{"compound": "Sc4AlInN6", "space_group": "No. 6", "method": "LDA", "remark": "doubtful: it includes the strain energy of another functional's geometry", "E_form [eV per atom]": -2.0}
{"compound": "W2SSe3", "space_group": "No. 156", "method": "PET-OMat-S (machine-learned potential)", "remark": "doubtful: it includes the strain energy of another functional's geometry", "E_form [eV per atom]": -0.6}
{"compound": "rhombohedral BaTiO3", "space_group": "No. 160", "method": "PBE", "static dielectric constant κ": 33, "lab value": "static permittivity 500 (trigonal perovskite, 173 to 203 K, approximate, below 100 MHz)"}
{"compound": "Fe4O3S3", "space_group": "No. 155", "method": "PBEsol", "remark": "not the ground state; doubtful: it includes the strain energy of another functional's geometry", "E_form [eV per atom]": -0.7}
{"compound": "TiGeO4", "space_group": "No. 65", "method": "r2SCAN", "wavenumber of the lowest-lying optical phonon at the Brillouin zone centre (negative if imaginary) [cm⁻¹]": 119.4}
{"compound": "WTe2", "system": "ultrathin sheet", "method": "PET-OMat-S+D3(BJ) (machine-learned potential)", "wavenumber of the lowest-lying optical phonon at the Brillouin zone centre (negative if imaginary) [cm⁻¹]": 121.0}
{"compound": "BaPbTiSnO6", "space_group": "No. 44", "method": "SevenNet-l3i5 (machine-learned potential)", "V/N [A^3/atom]": 15}
{"compound": "MAX-phase Ta2GaC", "system": "uniaxial strain ∥ [0001]: +1%", "method": "PBE", "computed Eg [eV]": 0.0}
{"compound": "Ni2In3", "space_group": "No. 164", "system": "P = 9 GPa", "method": "LDA", "N(E) within ~0.2 eV of EF [states/eV per atom]": 0.299}
{"compound": "PTaO4", "space_group": "Cmmm", "system": "+1% uniaxial strain along [010]", "method": "PBEsol", "remark": "without LO-TO splitting", "ω_max(Γ) [cm⁻¹]": 795}
{"compound": "LaTlSSe", "space_group": "R3m", "method": "MACE-MPA-0 (machine-learned potential)", "remark": "without LO-TO splitting", "ω_max(Γ) [cm⁻¹]": 195}
{"compound": "Sr2B2CrO7", "space_group": "No. 113", "method": "PBE+U", "net magnetic moment μ [Bohr magnetons per atom]": 0.2}
{"compound": "MnCo2NiB4", "space_group": "Pm", "method": "PBEsol", "net magnetic moment μ [Bohr magnetons per atom]": 0.1}
{"compound": "AlGaN2", "space_group": "No. 166", "system": "in the ScGaN2 lattice", "method": "PBE", "remark": "without LO-TO splitting", "ω_max(Γ) [cm⁻¹]": 531}
{"compound": "RbBr", "space_group": "No. 221", "system": "-1% (001) biaxial strain", "method": "PBEsol+D3(BJ)", "remark": "without LO-TO splitting", "ω_max(Γ) [cm⁻¹]": 95, "lab value": "RbBr (Fm-3m): highest zone-centre phonon 88 cm⁻¹ (film, far-infrared transmission)"}
{"compound": "La2FeAlO6", "space_group": "No. 148", "system": "+3% (0001) biaxial strain, out-of-plane dimension fixed", "method": "PBEsol", "N(E) within ~0.2 eV of EF [states/eV per atom]": 0.778, "spin polarization near the Fermi level [%]": -37.09, "average in-plane stress (tensile positive) [GPa]": 8.360}
{"compound": "SnGe4Si", "space_group": "P21", "method": "MACE-MPA-0 (machine-learned potential)", "remark": "without LO-TO splitting", "ω_max(Γ) [cm⁻¹]": 316}
{"compound": "SiGeO4", "space_group": "No. 14", "system": "+2.25% (001) biaxial strain", "method": "r2SCAN", "mh* (harmonic average over directions) [mₑ]": 1.355, "E_strain [meV per atom]": 12.48, "average in-plane stress (tensile positive) [GPa]": 10.37}
{"compound": "In2Ga2SeTe3", "space_group": "Fmm2", "method": "PW91", "remark": "doubtful: it includes the strain energy of another functional's geometry", "E_form [eV per atom]": -0.3}
{"compound": "LiSrTiH6", "space_group": "No. 216", "system": "-3% uniaxial deformation along [111], cell otherwise fixed", "method": "PBEsol", "net magnetic moment μ [Bohr magnetons per atom]": 0.1}
{"compound": "In7N2P3As2", "space_group": "No. 8", "method": "LDA", "V/N [A^3/atom]": 22}
{"compound": "rutile MgF2", "space_group": "P42/mnm", "system": "-0.8% biaxial strain in the (001) plane", "method": "HSE06@PBE", "computed smallest direct gap [eV]": 9.154, "lab value": "unstrained MgF2 (P42/mnm): band gap 12.0 eV"}
{"compound": "AgAlSSe", "space_group": "No. 160", "method": "PET-OMAD-S+D3(BJ) (machine-learned potential)", "elastic stiffness constant C44 [GPa]": 7.39, "Poisson's ratio (Voigt–Reuss–Hill average)": 0.422, "longitudinal sound speed in the polycrystalline material [km s⁻¹]": 4.152, "shear sound speed (polycrystalline) [km s⁻¹]": 1.523, "Debye characteristic temperature from elastic data [K]": 183.3}
{"compound": "Fe2CoNi", "space_group": "P4/mmm", "method": "PET-OMat-S (machine-learned potential)", "V/N [A^3/atom]": 11}